Computed values

compound & symmetry & case & functional & remark & result & measured \\
\hline
In2HfCl2Br4 & C2/m & (001) surface, 11.9 Å film & hybrid DFT (HSE06) & - & mean distance to the nearest neighbour 2.706 Å; distance between the film's outermost nuclei 9.966 Å; shortest distance between two atoms 2.389 Å & - \\
tetragonal CoPdNi$_{2}$ & I$\bar{4}$m2 & (100) facet, film 7.1 angstroms in thickness & HISS & doubtful: the cells may be in different spin or electronic states, so their differences needn't come from the stated change & net magnetic moment 1.00 μB/atom & - \\
BaZn3P3 & Pm-3n & Cd substituting for Zn, 1 in 12 & hybrid DFT (HSE06) & - & density of states within about 0.4 eV of the Fermi level 0.156 states/eV per atom & - \\
rhombohedral Ca$_{2}$Rh$_{3}$Pt & R$\bar{3}$m & $\mathrm{Sr_{Ca}}$, site fraction 1/8 & optB88-vdW & - & density of states within about 0.4 eV of the Fermi level 0.852 states/eV per atom & - \\
tetragonal La$_{4}$YAu$_{5}$ & P4/mmm & (110) facet, film 10.4 angstroms in thickness & DFT (PBEsol) & - & density of states within about 0.2 eV of the Fermi level 0.921 states/eV per atom & - \\
tetragonal BaZrO$_{3}$ (barium zirconate) & I4/mcm & - & SevenNet-0+D3(BJ) (machine-learned potential) & - & volume 15.1 Å³/atom & BaZrO3 (Pm-3m): volume = 14.73 Å³/atom (diffraction) \\
monoclinic Pb$_{3}$SnS$_{4}$ & P2$_{1}$/m & $\mathrm{Li_{Pb}}$ (site 2 of 3), site fraction 1/12 & DFT (PBEsol) & doubtful & substitution energy -0.77 eV & - \\
orthorhombic BeZnTe$_{2}$ & Pmc2$_{1}$ & - & DFT (PBEsol) & - & formation energy -0.36 eV/atom & - \\
RuAl2 & I4/mmm & Re substituting for Al, 1 in 18 & hybrid DFT (HSE06) & - & computed widest gap near the Fermi level 0.206 eV; computed gap between filled and empty levels 0.000 eV & undoped RuAl2 (Fddd): band gap = 0.3 eV (polycrystal, 95% dense, Arrhenius fit of resistivity above 500 K) \\
ZnSnAsSb & Cc & (010) surface, 4.3 Å film & DFT (r2SCAN) & - & ionization energy 5.06 eV & - \\
hexagonal ZrNiCuAl & P$\bar{6}$m2 & - & EAM (force field) & - & elastic constant C44 29.34 GPa; Poisson's ratio (Hill average) 0.392; longitudinal speed of sound in a polycrystal 4.650 km/s; transverse speed of sound in a polycrystal 1.962 km/s; elastic Debye temperature 264.9 K & - \\
tetragonal CuGa$_{3}$P$_{2}$Se$_{2}$ & P$\bar{4}$m2 & - & DFT (PBEsol) & - & shear modulus (Hill average) 39.64 GPa; Young's modulus (Hill average) 101.7 GPa; elastic constant C11 139.6 GPa; elastic constant C12 33.72 GPa & - \\
orthorhombic Ag$_{2}$CdGeTe$_{4}$ & Fmm2 & - & hybrid DFT (HSE06) & - & computed band gap 0.52 eV & - \\
rhombohedral La$_{2}$SbSe & R$\bar{3}$m & - & DFT (PBEsol) & - & elastic Debye temperature 245.7 K & - \\
orthorhombic Cd$_{4}$HgS$_{4}$Te & Imm2 & (100) facet, film 8.5 angstroms in thickness & PET-OMat-S (machine-learned potential) & - & surface energy 0.25 J/m2 & - \\
monoclinic La$_{5}$Ag$_{4}$ & C2/m & (010) facet, film 8.0 angstroms in thickness & DFT (r2SCAN) & - & computed band gap 0.00 eV & - \\